DFT results

| Crystal | Space group | Case | Theory | Result | observed |
|---|---|---|---|---|---|
| Yb-Mg-Bi compound YbMg$_{2}$Bi$_{2}$ | P-3m1, #164 | -2.4% (0001) biaxial strain | DFT-PBE | lattice constant a 4.651 Å; cell length c 7.775 Å; crystal density 7.291 g/cm^3; average nearest-neighbor distance 2.967 Å; minimum distance from Bi to its nearest neighbors 2.894 Å; longest Bi–X distance (X = first-shell neighbor) 3.256 Å | unstrained YbMg2Bi2 (trigonal CaAl2Si2-type, P-3m1): a = 4.726, c = 7.645 Å (300 K, powder XRD) |
| hcp Cu | P6$_{3}$/mmc, #194 | under 6 GPa pressure | DFT-PBEsol | lattice constant a 2.495 Å; cell length c 4.075 Å; crystal density 9.603 g/cm^3; average nearest-neighbor distance 2.495 Å; minimum distance from Cu to its nearest neighbors 2.495 Å; longest Cu–X distance (X = first-shell neighbor) 2.495 Å | Cu (fcc, Fm-3m) at ambient pressure: density = 8.9 g/cm³ |
| KFeZr$_{2}$F$_{11}$ (potassium iron zirconium fluoride) | C2/m, #12 | - | PBE+U | lattice constant a 9.519 Å; unit cell dimension b 7.147 Å; cell length c 7.851 Å; ∠(a, c) of the conventional cell 115.6 ° | - |
| ordered In$_{0.5}$Al$_{0.5}$Sb | P3m1, #156 | - | DFT-PBEsol | lattice constant a 4.483 Å; cell length c 21.98 Å; crystal density 5.017 g/cm^3; average nearest-neighbor distance 2.714 Å | - |
| HfWO$_{5}$ (hafnium tungsten oxide) | I4mm, #107 | - | DFT-PBE | lattice constant a 5.331 Å; cell length c 9.687 Å; crystal density 5.335 g/cm^3; average nearest-neighbor distance 1.880 Å | - |
| MgCr$_{2}$O$_{4}$ (magnesium chromium oxide) | I4$_{1}$/amd, #141 | - | DFT-PBE | lattice constant a 5.977 Å; cell length c 8.264 Å; crystal density 4.327 g/cm^3; average nearest-neighbor distance 1.986 Å | a = 5.894, c = 8.315 Å (5.7 K, synchrotron X-ray powder diffraction); MgCr2O4 (spinel, Fd-3m): density = 4.4 g/cm³ |
| Mn-Fe-Co compound Mn$_{3}$Fe$_{8}$Co | R32, #155 | - | DFT-PBEsol | lattice constant a 4.219 Å; cell length c 23.15 Å; crystal density 9.359 g/cm^3; average nearest-neighbor distance 2.381 Å; minimum distance from Co to its nearest neighbors 2.387 Å; longest Co–X distance (X = first-shell neighbor) 2.436 Å | - |
| In2GaSb3 | Cc | +1% biaxial strain in the (010) plane | DFT-r2SCAN | lattice constant a 13.70 Å; unit cell dimension b 7.784 Å; cell length c 8.784 Å; crystal density 5.505 g/cm^3; average nearest-neighbor distance 2.726 Å; minimum distance from Sb to its nearest neighbors 2.666 Å | - |
| W$_{2}$MoO$_{9}$ (tungsten molybdenum oxide) | Cmmm, #65 | -1% (001) biaxial strain | DFT-PBEsol | lattice constant a 7.333 Å; unit cell dimension b 12.67 Å; cell length c 3.807 Å; crystal density 5.705 g/cm^3; average nearest-neighbor distance 1.891 Å; minimum distance from O to its nearest neighbors 1.882 Å | - |
| Co$_{4}$GeP$_{8}$ | I4$_{1}$/a, #88 | - | DFT-PBE | lattice constant a 11.00 Å; cell length c 6.266 Å | - |
| EuReC$_{4}$ (europium rhenium carbide) | Pbam, #55 | - | PBE+U | lattice constant a 7.286 Å; unit cell dimension b 12.46 Å; cell length c 2.934 Å | - |
| ordered Cd$_{0.5}$Hg$_{0.5}$S | R3m, #160 | +2.4% (0001) biaxial strain | DFT-r2SCAN | lattice constant a 4.284 Å; cell length c 19.98 Å; crystal density 5.916 g/cm^3; average nearest-neighbor distance 2.575 Å; minimum distance from S to its nearest neighbors 2.565 Å; longest S–X distance (X = first-shell neighbor) 2.593 Å | - |
| SnGe$_{2}$SeTe$_{2}$ | P3m1, #156 | +1.5% (0001) biaxial strain | DFT-PBEsol | lattice constant a 4.234 Å; cell length c 10.27 Å; crystal density 6.231 g/cm^3; average nearest-neighbor distance 2.861 Å; minimum distance from Te to its nearest neighbors 2.863 Å; longest Te–X distance (X = first-shell neighbor) 3.106 Å | - |
| B$_{2}$NP | P-6m2, #187 | - | r2SCAN+D3(BJ) | lattice constant a 2.905 Å; cell length c 7.223 Å; crystal density 2.096 g/cm^3; average nearest-neighbor distance 1.677 Å; minimum distance from B to its nearest neighbors 1.677 Å; longest B–X distance (X = first-shell neighbor) 1.677 Å | - |
| Cs$_{4}$GaVP$_{4}$ (cesium gallium vanadium phosphide) | I222, #23 | - | DFT (LDA) | lattice constant a 5.935 Å; unit cell dimension b 7.472 Å; cell length c 13.88 Å; crystal density 4.189 g/cm^3; average nearest-neighbor distance 2.701 Å | - |
| Sr3Co4Ga4 | I-43m | - | DFT-PBE | lattice constant a 7.566 Å | - |
| BiI$_{3}$ (bismuth iodide) | P-3, #147 | +1.2% (0001) biaxial strain | PBE+D3(BJ) | lattice constant a 7.599 Å; cell length c 22.14 Å; crystal density 5.307 g/cm^3; average nearest-neighbor distance 3.093 Å; minimum distance from Bi to its nearest neighbors 3.092 Å; longest Bi–X distance (X = first-shell neighbor) 3.107 Å | unstrained BiI3 (P-3): a = 7.498, c = 20.676 Å (diffraction); unstrained BiI3 (trigonal, D0_5 type, R-3): density = 5.778 g/cm³ |
| PbZrO$_{3}$ (lead zirconium oxide) | Pnma, #62 | - | DFT-PBEsol | lattice constant a 5.830 Å; unit cell dimension b 8.224 Å; cell length c 5.811 Å; crystal density 8.257 g/cm^3; average nearest-neighbor distance 2.186 Å | PbZrO3 (Pbam): density = 8.3 g/cm³ |
| Cs$_{3}$PdF$_{5}$ (cesium palladium fluoride) | P4/mbm, #127 | - | DFT-r2SCAN | lattice constant a 7.864 Å; cell length c 6.657 Å; crystal density 4.842 g/cm^3; average nearest-neighbor distance 2.430 Å | a = 7.848, c = 6.688 Å (tetragonal, single crystal) |
| Cd$_{2}$TiSnO$_{6}$ (cadmium titanium tin oxide) | R3, #146 | -1.6% (0001) biaxial strain | DFT-r2SCAN | lattice constant a 5.301 Å; cell length c 15.22 Å; crystal density 6.556 g/cm^3; average nearest-neighbor distance 2.017 Å; minimum distance from O to its nearest neighbors 1.909 Å; longest O–X distance (X = first-shell neighbor) 2.393 Å | - |
| In3GaSe3S | P3m1 | -1% biaxial strain in the (0001) plane | PBE+D3(BJ) | lattice constant a 3.881 Å; cell length c 16.50 Å; crystal density 5.269 g/cm^3; average nearest-neighbor distance 2.574 Å; minimum distance from S to its nearest neighbors 2.533 Å; longest S–X distance (X = first-shell neighbor) 2.533 Å | - |
| SnGeSb$_{4}$Te$_{8}$ | Cm, #8 | - | DFT-PBEsol | lattice constant a 13.60 Å; unit cell dimension b 6.032 Å; cell length c 12.18 Å; crystal density 6.260 g/cm^3; average nearest-neighbor distance 2.882 Å; ∠(a, c) of the conventional cell 115.5 ° | - |
| Be | P63/mmc | - | DFT-PBEsol | lattice constant a 2.259 Å; cell length c 3.548 Å; crystal density 1.908 g/cm^3; average nearest-neighbor distance 2.202 Å | a = 2.286, c = 3.583 Å (hexagonal, 298 K), density = 1.85 g/cm³ (HCP, 298 K) |
| tetragonal ZnGeSi2N4 | I-4, No. 82 | 3 GPa | DFT-PBEsol | lattice constant a 4.668 Å; cell length c 8.072 Å; crystal density 4.724 g/cm^3; average nearest-neighbor distance 1.847 Å; minimum distance from Ge to its nearest neighbors 2.239 Å; longest Ge–X distance (X = first-shell neighbor) 2.239 Å | - |
| Zr-Nb compound ZrNb$_{5}$ | P2/m, #10 | - | DFT-PBE | lattice constant a 2.940 Å; unit cell dimension b 4.677 Å; cell length c 8.234 Å; crystal density 8.150 g/cm^3; average nearest-neighbor distance 2.842 Å; ∠(a, c) of the conventional cell 90.50 ° | - |
| Ti$_{2}$TaNbN$_{4}$ (titanium tantalum niobium nitride) | P2/m, #10 | under 12 GPa pressure | DFT-PBE | lattice constant a 5.231 Å; unit cell dimension b 3.015 Å; cell length c 5.277 Å; crystal density 8.997 g/cm^3; average nearest-neighbor distance 2.120 Å; minimum distance from Nb to its nearest neighbors 2.185 Å | - |
| hexagonal Ni$_{2}$P | - | uniaxially strained by -2.4% along [0001] | DFT-PBE | lattice constant a 5.933 Å; cell length c 3.283 Å; crystal density 7.385 g/cm^3; average nearest-neighbor distance 2.268 Å; minimum distance from Ni to its nearest neighbors 2.219 Å; longest Ni–X distance (X = first-shell neighbor) 2.644 Å | unstrained Ni2P (Ni2P type, P-62m): a = 5.864 Å (298 K, powder XRD); unstrained Ni2P (P-62m): density = 7.2 g/cm³ (pycnometry) |
| Ti-Ru-Ag compound TiRu$_{2}$Ag | Fm-3m, #225 | - | DFT-PBE | lattice constant a 6.234 Å; crystal density 9.811 g/cm^3; average nearest-neighbor distance 2.699 Å | - |
| Au-Zn compound AuZn$_{2}$ | I4/mmm, #139 | uniaxially strained by +2.25% along [110] | DFT-PBEsol | lattice constant a 3.325 Å; cell length c 8.195 Å; crystal density 12.02 g/cm^3; average nearest-neighbor distance 2.680 Å; minimum distance from Au to its nearest neighbors 2.695 Å; longest Au–X distance (X = first-shell neighbor) 2.758 Å | - |
| Pb$_{6}$CdZnSe$_{8}$ (lead cadmium zinc selenide) | P2/m, #10 | +1.5% (001) biaxial strain | DFT-PBE | lattice constant a 7.447 Å; unit cell dimension b 4.414 Å; cell length c 14.26 Å; crystal density 7.464 g/cm^3; average nearest-neighbor distance 2.826 Å; minimum distance from Zn to its nearest neighbors 2.455 Å | - |
| BiVBr$_{6}$ (bismuth vanadium bromide) | - | nanosheet | DFT-PBE | lattice constant a 7.038 Å; average nearest-neighbor distance 2.602 Å; geometric thickness (center to center of the outermost atoms) 3.027 Å; minimum distance from Bi to its nearest neighbors 2.884 Å; longest Bi–X distance (X = first-shell neighbor) 2.884 Å | - |
| Ni7Zn5B3 | Pmma | - | DFT-PBE | lattice constant a 10.96 Å; unit cell dimension b 2.721 Å; cell length c 10.74 Å | - |